Calculated properties

vdW-DF2 gives V₅Si₃ (space group I4/mcm) a formation energy of -0.33 eV per atom. Measurements on it find a formation enthalpy of -94 kcal/mol (298 K).
HSE gives ZrSe₃ (space group P2₁/m) a volume of 25.4 Å³ per atom. When ZrSe3 (P21/m) is measured, the volume is 23.74 Å³/atom (diffraction).
rVV10 gives chalcopyrite ZnSnAs₂ a lattice constant a of 5.969 Å and a lattice constant c of 12.006 Å. In the lab, it shows a = 5.851, c = 11.703 Å (experimental value quoted from earlier work).
r²SCAN gives LuMnO₃ (space group P6₃cm) a spin moment of Mn of 3.18 μB. As measured, it has an ordered moment of 3.7 μB (hexagonal, for Mn, 4.2 K).
HSE06+D3 gives Er₃Al₅O₁₂ (space group Ia3̄d) a formation energy of -3.52 eV per atom.
rev-vdW-DF2 gives CdI2-type MgI₂ a calculated least direct gap of 3.53 eV.
r²SCAN predicts that TiOCl (space group Pmmn) has an isotropic shear modulus of 20.4 GPa, an isotropic Young's modulus of 49.5 GPa, an isotropic Poisson's ratio of 0.210, an elastic constant C11 of 79.4 GPa, an elastic constant C12 of 23.7 GPa and an elastic constant C13 of 8.5 GPa.
PBE+D3 predicts that rhombohedral Bi2Se3 (space group R-3m) has a lattice constant a of 4.142 Å and a lattice constant c of 28.552 Å. Measurements on it find a = 4.138, c = 28.64 Å (tetradymite type, hexagonal axes).
GGA-PBE predicts that tetragonal CaWO₄ has a longitudinal speed of sound of 4.42 km/s, a transverse speed of sound of 2.34 km/s and a Debye temperature of 325 K. In experiments on it, the longitudinal speed of sound is 4.616 km/s (tetragonal, 293 K, Hill average of single-crystal elastic constants), the transverse speed of sound is 2.466 km/s (tetragonal, 293 K, Hill average of measured adiabatic single-crystal elastic constants) and the Debye temperature is 348.1 K (tetragonal, 295 K, from elastic constants, Hill average of single-crystal elastic constants).
r2SCAN+D4 gives CeCo₃B₂ (space group P6/mmm) a volume of 10.9 Å³ per atom. Experiment gives CeCo3B2 (P6/mmm) a volume of 11.23 Å³/atom (diffraction).
r2SCAN+U gives Ca3Cr2Si3O12 (space group Ia-3d) an isotropic shear modulus of 95.5 GPa, an isotropic Young's modulus of 239 GPa, an isotropic Poisson's ratio of 0.253, an elastic constant C11 of 310 GPa, an elastic constant C12 of 86.6 GPa and an elastic constant C13 of 86.6 GPa. Experiment gives it a shear modulus of 92 GPa (uvarovite, garnet, single crystal, 298 K), a C11 of 304 GPa (uvarovite, garnet, single crystal, 298 K) and a C12 of 91 GPa (uvarovite, garnet, single crystal, 298 K).
BLYP gives γ′-Ni₃Al (space group Pm3̄m) a lattice constant a of 3.614 Å. Experiment gives it a = 3.57 Å (L1_2 (γ'), 298 K, stoichiometric).
HSE06+D3 predicts that almandine garnet Fe₃Al₂Si₃O₁₂ (remark: D3 may have made this false) has a lattice constant a of 11.434 Å. When Fe3Al2Si3O12 (Ia-3d) is measured, a = 11.525 Å (293 K, diffraction).
r²SCAN predicts that Li₂PbGeS₄ (space group I4̄2m) has a lattice constant a of 6.522 Å and a lattice constant c of 7.882 Å. In experiments on Li2PbGeS4 (I-42m), a = 6.522, c = 7.76 Å.
vdW-DF2 gives Th₇Rh₃ (space group P6₃mc) a formation energy of -0.65 eV per atom. In experiments on Th7Rh3 (P63mc), the formation enthalpy is -757.3 kJ/mol (hexagonal, 298 K).
GGA-PBE gives D024 HfPd₃ a volume of 16.2 Å³ per atom. Measurements on it find a volume of 15.57 Å³/atom (diffraction).
HSE06+D3 predicts that delafossite CuInO2 (space group R-3m) (remark: the highest polar mode's) has a TO phonon at Γ of 635 cm⁻¹.
r2SCAN0 gives zinc-blende InAs (space group F4̄3m) a TO phonon at Γ of 219 cm⁻¹. In the lab, it shows a zone-centre TO phonon of 220 cm⁻¹ (zincblende).
GGA-PBEsol gives V₆O₁₃ (space group C2/m) an elastic constant C33 of 277 GPa, an elastic constant C44 of 63.8 GPa and an elastic constant C66 of 55.7 GPa.
r2SCANh gives orthorhombic Al₂W₃O₁₂ a lattice constant a of 12.587 Å, a lattice constant b of 9.055 Å and a lattice constant c of 9.139 Å.
r2SCAN+D4 predicts that MoF5 (space group C2/m) has a lattice constant a of 9.468 Å, a lattice constant b of 14.171 Å, a lattice constant c of 5.024 Å and a cell angle β of 97.70 degrees. Measurements on it find a = 9.65, b = 14.245, c = 5.31 Å (293 K, powder XRD, on the paper's own axes).
HSE06+D3 predicts that Sc3CrO6 (space group R-3) has a lattice constant a of 8.696 Å and a lattice constant c of 10.129 Å. As measured, Sc3CrO6 (R-3) has a = 8.82, c = 10.22 Å.
an optimally tuned hybrid gives rutile (TiO₂) (at the r2SCAN geometry) a calculated least direct gap of 3.39 eV. As measured, it has a smallest direct gap of 3.2 eV (rutile).
r²SCAN gives CsLu₇Se₁₁ (space group Cmce) a volume of 28.5 Å³ per atom. When CsLu7Se11 (Cmce) is measured, the volume is 28.19 Å³/atom (293 K, diffraction).